- Al2 Cu2 Rh1 (P3m1): LDA volume 13.9 Å³/atom
- Au1 O2 Rb5 Te1 (P4/mmm): PBEsol+D3 volume 32.5 Å³/atom
- B1 InAs, biaxially strained by +1% in the (001) plane: PET-OMat-S (machine-learned potential) volume 24.1 Å³/atom [lab value: unstrained InAs (F-43m): volume 27.79 Å³/atom (diffraction)]
- Ba1 N1 Sn1 (P4₂/mmc): PBEsol volume 23.8 Å³/atom
- Cs1 F3 Nb1 (Pm3̄m): SevenNet-l3i5 (machine-learned potential) volume 18.1 Å³/atom
- Al1 Cu2 Ta1 (P4mm): PBEsol volume 13.7 Å³/atom
- As1 Cd2 Cl1 I2 Mg1 (Pm): BEEF-vdW volume 37.1 Å³/atom
- RbLiBr2 (Immm), at 6 GPa: MACE-MPA-0 (machine-learned potential) volume 26.0 Å³/atom [lab value: RbLiBr2 (Cmcm) at ambient pressure: volume 31.56 Å³/atom (diffraction)]
- InS (I4/mmm): r2SCAN volume 29.1 Å³/atom [lab value: InS (Pnnm): volume 23.29 Å³/atom (diffraction)]
- CaHg3F8 (Pm-3m): r2SCAN volume 14.2 Å³/atom
- Pb1 Si1 Sn2 (I4̄2d): SG4 volume 31.7 Å³/atom
- In1 La1 O3 (P6₃/mmc), uniaxial [112̄0] strain of -3%: PBEsol volume 15.3 Å³/atom [lab value: unstrained In1 La1 O3 (Pnma): volume 13.97 Å³/atom (295 K, diffraction)]
- Br6 Mg1 Rb1 Sb1 (P312): AM05 volume 38.0 Å³/atom
- Pd2 Ta1 (Immm): optPBE-vdW volume 16.0 Å³/atom [lab value: volume 15.36 Å³/atom (diffraction)]
- wurtzite GaP (P6₃mc), biaxially strained by +1.2% in the (101̄0) plane: PBEsol+D3(BJ) volume 20.3 Å³/atom [lab value: unstrained GaP (F-43m): volume 20.24 Å³/atom (diffraction)]
- O2 W1 (Fm3̄m): LDA volume 9.6 Å³/atom [lab value: O2 W1 (P21/c): volume 11.09 Å³/atom (diffraction)]